MnPt [P4/mmm] was studied in rSCAN, where its computed bandgap energy equals 0.00 eV. As measured, it has a band gap of 0 eV (metallic, no gap).
In7AlP6As2 [Pm] was studied in PBE, where its heat of formation equals -0.30 eV per atom.
Within r2SCAN, Pb2TiZrO6 [P4/mmm] (remark: doubtful: it includes the strain energy of another functional's geometry) is found to have a heat of formation of -2.64 eV per atom.
CdZn2O3 [Cm] (+3% uniaxial strain along [100]) was studied in PBEsol, where its d_max from Zn to its first coordination shell equals 2.031 Å and its mean transverse strain ε_trans equals -1.083 %.
Within PBEsol, TiHf2O6 [C222] (remark: without LO-TO splitting) is found to have a maximum zone-center phonon frequency (no LO-TO splitting) of 954 1/cm.
Within PBEsol, ScSbGe2Te2 [P4mm] (ε_biax = +0.5% in the (001) plane) is found to have a strain energy per atom of 0.412 meV/atom and an average in-plane stress (σ_xx + σ_yy)/2 (tensile > 0) of 0.602 GPa.
Within PBEsol, Ir2Si [P63/mmc] (at 20 GPa) is found to have a lowest optical-branch frequency at the BZ center (negative for an imaginary mode) of -100.5 1/cm.
Within PBE, fcc K is found to have a density of states N(E) averaged over approximately E_F ± 0.2 eV of 0.654 states/eV per atom, a Fermi-surface average of v_F of 8.961 10⁵ m/s and a structural energy difference ΔE relative to the bcc phase of 23.32 meV/atom.
Within PBE, PtGeSeTe [R3m] is found to have a computed bandgap energy of 0.00 eV.
Within PBE, SnSi7 [P-43m] (remark: doubtful: the gap is so narrow that the bands may be inverted) is found to have a direction-averaged hole mass m_h (harmonic mean) of 0.207 m_e.
HfZr3O8 [P-4m2] was studied in PBEsol, where its computed minimum direct band gap equals 4.077 eV.
wurtzite SiGe [P63mc] was studied in r2SCAN, where its V/N equals 21.3 Å3/atom.
AgCu2Sn [Pm] was studied in PBE, where its density of states N(E) averaged over approximately E_F ± 0.2 eV equals 0.269 states/eV per atom.
Within PBE, L11 CoPt is found to have a net spin moment of 1.07 μB per atom. Experimentally, CoPt (tetragonal, P4/mmm) has a saturation moment per atom of 1.18 μB.
Pb5S3Se2 [R-3m] (+3% biaxial strain in the (0001) plane) was studied in RPBE, where its computed bandgap energy equals 0.44 eV.
Within PBEsol, thiospinel CuCr2S4 (at 1.5 GPa) is found to have a density of states N(E) averaged over approximately E_F ± 0.4 eV of 0.430 states/eV per atom, a spin polarization near the Fermi level of 79.77 % and a largest single-site spin moment (m_max) of 2.468 μ_B.